Computed values

[AM05] LaSO [Cmce], point defect N_S, N doping level: 12.5%: largest atomic spin magnetic moment = 0.433 μ_B
[PBE0] cubic SnTe, neutral point defect Sn_Te, calculated in a cell of 32 atoms: largest atomic spin magnetic moment = 0.268 μ_B
[DFT-PBEsol] NbVO4 [I41md], (110) slab, slab thickness = 4.7 Å: largest atomic spin magnetic moment = 1.284 μ_B
[DFT-PBEsol] high-temperature clinoenstatite (MgSiO3) [C2/c], N substituting for O (3-fold site), 4.17% N (remark: doubtful): largest atomic spin magnetic moment = 0.541 μ_B
[DFT-PBEsol] NiMn [P4/mmm]: largest atomic spin magnetic moment = 2.632 μ_B
[DFT-PBEsol] EuB6 [Pm-3m]: largest atomic spin magnetic moment = 6.633 μ_B
[DFT-PBEsol] SrNiO2 [Cmcm], (001) slab, slab thickness = 7.4 Å: largest atomic spin magnetic moment = 1.218 μ_B
[SCAN] SrCu2B2O6 [I4/mcm] (remark: not the ground state): largest atomic spin magnetic moment = 0.663 μ_B
[rev-vdW-DF2] CdMnCl4 [P2/m], sheet, 2 layers: largest atomic spin magnetic moment = 4.437 μ_B
[DFT-PBE] Na2LiNi3O6 [P-1], (001) surface, 18.6 Å film: largest atomic spin magnetic moment = 0.816 μ_B
[WC] Co3O4 [Fd-3m]: largest atomic spin magnetic moment = 2.296 μ_B [measured: ordered moment = 3.25 μB (for Co, 4.2 K, Co2+ site)]
[vdW-DF-C09] ilmenite-type MnSnO3 [R-3]: largest atomic spin magnetic moment = 4.506 μ_B
[DFT (LDA)] NiV2O6 [C2/m], sheet, 1 layer: largest atomic spin magnetic moment = 1.454 μ_B
[DFT-r2SCAN] alpha-BiB3O6 [C2], point defect Sn_B (3-fold site), 1/12 substitution (remark: doubtful): largest atomic spin magnetic moment = 0.086 μ_B
[DFT-PBEsol] Y2Sc2AlN5 [R3m], C substituting for N (next to 3 Al and 3 Y), 6.67% C: largest atomic spin magnetic moment = 0.245 μ_B
[DFT-PBEsol] double perovskite Ba2NiMoO6: largest atomic spin magnetic moment = 1.611 μ_B [measured: ordered moment = 2.04 μB (for Ni, neutron powder diffraction)]